SnCu (P63/mmc), on the lattice of AlCu; PET-MAD-S 1.6 (machine-learned potential); Voigt–Reuss–Hill shear modulus: 61.28 GPa; E_Hill: 173.0 GPa; second-order elastic constant C11: 413.0 GPa; second-order elastic constant C12: 312.4 GPa; second-order elastic constant C13: 255.8 GPa; second-order elastic constant C33: 458.6 GPa
YNi2Si2 (I4/mmm); PET-OMAD-S (machine-learned potential); Voigt–Reuss–Hill shear modulus: 68.05 GPa; E_Hill: 175.3 GPa; second-order elastic constant C11: 230.6 GPa; second-order elastic constant C12: 67.64 GPa; second-order elastic constant C13: 107.1 GPa; second-order elastic constant C33: 216.8 GPa
PtGa (P213); PET-OMAD-S (machine-learned potential); Voigt–Reuss–Hill shear modulus: 53.73 GPa; E_Hill: 146.7 GPa; second-order elastic constant C11: 254.4 GPa; second-order elastic constant C12: 144.2 GPa; second-order elastic constant C44: 52.84 GPa; Poisson's ratio from the Hill-averaged bulk and shear moduli: 0.365
zircon-type yttrium orthoarsenate (I4_1/amd); PET-OMAD-S (machine-learned potential); Voigt–Reuss–Hill shear modulus: 56.69 GPa; E_Hill: 148.9 GPa; second-order elastic constant C11: 232.2 GPa; second-order elastic constant C12: 44.11 GPa; second-order elastic constant C13: 90.85 GPa; second-order elastic constant C33: 307.7 GPa
Ge3Sn (P-4m2); PBEsol; Voigt–Reuss–Hill shear modulus: 36.78 GPa; E_Hill: 91.29 GPa; second-order elastic constant C11: 112.4 GPa; second-order elastic constant C12: 22.50 GPa; second-order elastic constant C13: 41.13 GPa; second-order elastic constant C33: 94.56 GPa
TiAgIr2 (P4/mmm); PET-OMAD-S (machine-learned potential); Voigt–Reuss–Hill shear modulus: 121.1 GPa; E_Hill: 311.5 GPa; second-order elastic constant C11: 369.4 GPa; second-order elastic constant C12: 165.4 GPa; second-order elastic constant C13: 188.0 GPa; second-order elastic constant C33: 359.8 GPa
hexagonal titanium diboride; PET-OMAD-S (machine-learned potential); Voigt–Reuss–Hill shear modulus: 248.4 GPa; E_Hill: 555.1 GPa; second-order elastic constant C11: 635.3 GPa; second-order elastic constant C12: 61.73 GPa; second-order elastic constant C13: 90.29 GPa; second-order elastic constant C33: 443.8 GPa [experiment: shear modulus = 264.3 GPa, Young's modulus = 540 GPa (ceramic, density 4.5 g/cm3), C11 = 660 GPa (single crystal, dynamic resonance), C12 = 48 GPa (single crystal, dynamic resonance), C13 = 101 GPa (hexagonal), C33 = 440 GPa (hexagonal, single crystal, 298 K)]
NiCuAl2 (P4/mmm); PET-OMAD-S (machine-learned potential); Voigt–Reuss–Hill shear modulus: 48.28 GPa; E_Hill: 129.6 GPa; second-order elastic constant C11: 158.5 GPa; second-order elastic constant C12: 127.7 GPa; second-order elastic constant C13: 125.5 GPa; second-order elastic constant C33: 156.9 GPa
TaRuN (P4/nmm); PET-OMAD-S (machine-learned potential); Voigt–Reuss–Hill shear modulus: 154.2 GPa; E_Hill: 395.4 GPa; second-order elastic constant C11: 511.2 GPa; second-order elastic constant C12: 274.3 GPa; second-order elastic constant C13: 190.9 GPa; second-order elastic constant C33: 420.4 GPa
CuAu-ordered GaAlAs2 (P-4m2), under uniaxial strain of -2.4% in the [001] direction; PBEsol; Voigt–Reuss–Hill shear modulus: 41.13 GPa; E_Hill: 103.9 GPa; second-order elastic constant C11: 134.2 GPa; second-order elastic constant C12: 30.62 GPa; second-order elastic constant C13: 56.23 GPa
zinc-blende AlAs (F-43m); LDA; Voigt–Reuss–Hill shear modulus: 41.22 GPa; E_Hill: 104.7 GPa; second-order elastic constant C11: 112.8 GPa; second-order elastic constant C12: 57.13 GPa; second-order elastic constant C44: 53.61 GPa; Poisson's ratio from the Hill-averaged bulk and shear moduli: 0.270 [experiment: shear modulus = 44 GPa, Young's modulus = 116 GPa, C11 = 119.9 GPa (zincblende), C12 = 57.5 GPa (zincblende), C44 = 57.2 GPa (zinc blende, 300 K), Poisson's ratio = 0.3 (zincblende)]
Lu (P63/mmc); PET-OMAD-S (machine-learned potential); Voigt–Reuss–Hill shear modulus: 27.16 GPa; E_Hill: 68.45 GPa; second-order elastic constant C11: 88.38 GPa; second-order elastic constant C12: 31.79 GPa; second-order elastic constant C13: 22.34 GPa; second-order elastic constant C33: 98.38 GPa [experiment: shear modulus = 27.2 GPa (hcp, 300 K), Young's modulus = 68.5 GPa (hcp), C11 = 86.2 GPa (single crystal), C12 = 32 GPa (hcp, single crystal, 300 K), C13 = 28 GPa (hcp, single crystal, 300 K), C33 = 80.86 GPa (hcp, single crystal, 300 K, adiabatic)]